First-principles data

When AuCuSn₂ (R3, #146) is calculated with PBEsol, the volume is 20.5 Å^3/atom.
When the V_Ti× defect (site 1 of 2) in HfTi₃N₄ (R3̄m, #166) (calculated in a cell of 32 atoms) is calculated with r²SCAN, the average nearest-neighbor outward relaxation at the defect site is 0.082 Å and the greatest distance moved by any host atom is 0.107 Å.
When the (110) surface of zinc-blende InP (F-43m) (6.2 Å film) is calculated with PBEsol, the IP is 5.21 eV. In experiments on it, the ionisation energy is 5.85 eV ((110) face, photoemission).
We ran r²SCAN on the (112̄0) surface plane of HfTaN₂ (P6̄m2, #187) (film thickness 9.0 Å) and found that its electron work function is 4.25 eV.
We ran PBEsol on a sheet of CrOCl and found that its a is 3.160 Å, its cell length b is 3.834 Å and its thickness d from the bottommost to the topmost atom is 5.041 Å.
We ran PBEsol on the Au_Ni defect in nickel(II) oxide (R3̄m, #166) (1/14 substitution) and found that its a is 2.961 Å, its unit-cell parameter c is 7.131 Å, its average distance from the dopant site to its 6 nearest neighbors is 2.339 Å and its volume change per atom is 3.214 %.
We ran PBE+D3(BJ) on a freestanding sheet of CdSnS₃ (R3m, #160) (number of layers: 2) and found that its cleavage energy Ecl is 0.48 J m⁻².
When the (0001) surface plane of rhombohedral antimony (R3̄m, #166) (film thickness 14.7 Å) is calculated with PBE+D4, the DOS within ~0.2 eV of EF is 0.107 states/eV per atom.